Simulation summary

Calculations on Ag3CuHf2Sc2 [I4mm] with PET-OMat-S (machine-learned potential) yield a bulk modulus K of 92 GPa.
With MACE-MPA-0 (machine-learned potential), we obtain for Mn2FeSn [Ama2] a bulk modulus K of 82 GPa.
Calculations on In2B2AsP3 [Pm] with MACE-MPA-0+D3(BJ) (machine-learned potential) yield a bulk modulus K of 77 GPa.
With DFT-PBEsol, we obtain for Mo6C5 [C2/m] a bulk modulus K of 221 GPa.
With EAM (force field), we obtain for Cu3Ni2 [C2/m] a bulk modulus K of 150 GPa.
With GFN1-xTB (tight binding), we obtain for NiCoSi4 [P4/mmm] a bulk modulus K of 126 GPa.
Calculations on Hg4CdTe5 [I-4m2] with SevenNet-l3i5 (machine-learned potential) yield a bulk modulus K of 34 GPa.
With DFT-PBEsol, we obtain for Sr2HfTiO6 [P4mm] a bulk modulus K of 157 GPa.
With PET-OMAD-S (machine-learned potential), we obtain for Sn2PbSi3Ge6 [Cm] a bulk modulus K of 58 GPa.
In the lab, ZnSiO3 (R-3) shows a bulk modulus of 216 GPa (powder, static compression to 12 GPa). Calculations on ilmenite-type zinc metasilicate with rigid-ion Morse (force field) yield a bulk modulus K of 199 GPa.
With rigid-ion Morse (force field), we obtain for Ti3SrBa2O9 [P-3m1] a bulk modulus K of 164 GPa.
Calculations on NiFeB [Ima2] with PET-OMat-S (machine-learned potential) yield a bulk modulus K of 240 GPa.